Computed values

Crystal, Space group, Case, Functional, Atomic volume [Å3/atom], lab value
In1 Li3, I4/mmm, -, DFT (PBEsol), 17.8, -
C1 In1 Ti1 V1, P6_3mc, -, DFT (PBEsol), 13.8, -
Ag1 Mn1 Te4 Tl2, I-42m, -, GAM, 40.1, -
Au4 Zr1, I4/m, -, EAM (force field), 18.8, -
C10H6F6N2O2, P-1, -, SevenNet-0+D3(BJ) (machine-learned potential), 10.1, "volume 10.64 Å³/atom (294 K, diffraction)"
Sc2O3, P63/mmc, -, LC-ωPBE, 12.2, Sc2O3 (Ia-3): volume 11.92 Å³/atom (diffraction)
C12H8O4S4, C2221, -1.2% biaxial strain in the (001) plane, r²SCAN+D3(BJ)-ATM, 10.7, "unstrained C12H8O4S4 (C2221): volume 11.22 Å³/atom (293 K, diffraction)"
Li3 Pd2 Pt1 Si3 Y3, Cc, -, PET-OMAD-S (machine-learned potential), 16.4, -
Ge8 V3 W1, Immm, -, DFT (r2SCAN), 14.6, -
S6 Sn1 Ta1 Ti1, P3m1, -0.5% uniaxial strain along [11-20], rVV10, 21.0, -
Mg6 S5 Se1, C222, -, PET-OMat-S (machine-learned potential), 23.7, -
Al1 Ga1 Ni3 Zn2, C2/m, -2.4% biaxial strain in the (010) plane, PET-OMAD-S (machine-learned potential), 12.5, -
Lu1 O7 Ti2 Y1, C2, -, MACE-MPA-0 (machine-learned potential), 14.9, -
Hg2 S7 Zn5, I-4m2, -, Stillinger-Weber (force field), 21.2, -
Al1 Cu1 Ti2, Pmmm, +3% biaxial strain in the (001) plane, PET-OMat-S (machine-learned potential), 15.7, -
Cr1 Mn3 Ni2, Amm2, +2.4% biaxial strain in the (001) plane, PET-OMAD-S (machine-learned potential), 10.6, -
Cl2 Ge1 La2, R-3m, +2.4% biaxial strain in the (0001) plane, HSE06+D3, 32.1, -
ordered Sc3Te0.5Se0.5, Amm2, +2% biaxial strain in the (001) plane, DFT (PBEsol), 22.2, -
In1 Ni1 Y1, P-62m, -, DFT (r2SCAN), 20.0, -
Al3 In2 N7 Sc2, I4/mmm, -, PET-OMAD-S (machine-learned potential), 10.5, -
Cu1 Np1 O1 P1, P4/nmm, +1.6% uniaxial strain along [001], PET-OMat-S (machine-learned potential), 14.6, "unstrained Cu1 Np1 O1 P1 (P4/nmm): volume 14.57 Å³/atom (100 K, diffraction)"
Ba1 Hf1 S4 Sr1, Cmmm, -, DFT (PBEsol), 25.9, -
Er1 Mg3 Te4, Cmmm, -, PET-OMat-S (machine-learned potential), 27.8, -
UTcC2, Pnma, -, DFT (r2SCAN), 12.1, -